Calculated properties

Calculations on Y2O2Se (I4/mmm) with HSE yield a computed band gap of 3.0 eV.
Calculations on the (001) surface of α-CsReO4 (I41/amd) (14.7 Å film) with HSE06@PBE yield a computed band gap of 5.8 eV.
Measurements on WSSe (P3m1) find an optical gap of 1.84 eV (film, 1 layer, photoluminescence band centre). Calculations on WSSe (Pnnm) with DFT-LDA yield a computed band gap of 0.9 eV.
With HSE, we obtain for LaIrO4 (P21/c) a computed band gap of 0.0 eV.
Calculations on Cs2TlVSe4 (100) (I-42m) (12.7 Å film) with WC yield a computed band gap of 1.3 eV.
Calculations on Au3Ag7 (110) (C2/m) (7.8 Å film) with HSE yield a computed band gap of 0.0 eV.
With TASK, we obtain for the (110) surface of MgYPd2 (P4/mmm) (4.8 Å film) a computed band gap of 0.0 eV.
Calculations on CaYS2 (P4/mmm) with HSE12s yield a computed band gap of 0.0 eV.
With r²SCAN, we obtain for MnPdNi4 (P-1) a computed band gap of 0.0 eV.
With PBEsol+DMFT, we obtain for MnRh6Cd5 (Cmmm) a computed band gap of 0.0 eV.
Calculations on IrSbP (001) (P21/c) (8.6 Å film) with HSE yield a computed band gap of 0.0 eV.
Calculations on In6Ga2PtO8 (Fm-3m) with HISS+SOC yield a computed band gap of 2.0 eV.
Calculations on SrRhO6I (11-20) (P312) (5.2 Å film) with HISS+SOC yield a computed band gap of 3.4 eV.
Experiment gives HgS (cinnabar (alpha), P3121) a band gap of 2.1 eV (direct). With GGA-PBEsol, we obtain for HgS (Pmmn) a computed band gap of 0.0 eV.
With HSE, we obtain for Ni2AuAgSn4 (C2/m) a computed band gap of 0.0 eV.
Calculations on Ta3W4Mo (110) (P4/mmm) (11.3 Å film) with optPBE-vdW yield a computed band gap of 0.0 eV.
With HSE, we obtain for Ti2Ta2C3 (001) (C2/m) (5.2 Å film) a computed band gap of 0.0 eV.
Calculations on ZrPb (Pnma) with MS-B86bl yield a computed band gap of 0.0 eV.
Calculations on Hf3ZrO8 (P-42m) with B3PW91 yield a computed band gap of 5.9 eV.
Calculations on a (100) thin film of Rh5Ge3 (about 14 Å thick, with Au for the outermost Rh) with HSE yield a computed band gap of 0.0 eV.
With HISS, we obtain for a nanosheet of HgPtCl6 (C2/m) (3 layers) a computed band gap of 3.2 eV.
Calculations on InGa2BP4 (Amm2) with HSE yield a computed band gap of 1.1 eV.
Calculations on Co8Pt (I4/mmm) with HSE yield a computed band gap of 0.0 eV.
With HISS, we obtain for SrNiF6 (11-20) (R-3m) (3.6 Å film) a computed band gap of 5.2 eV.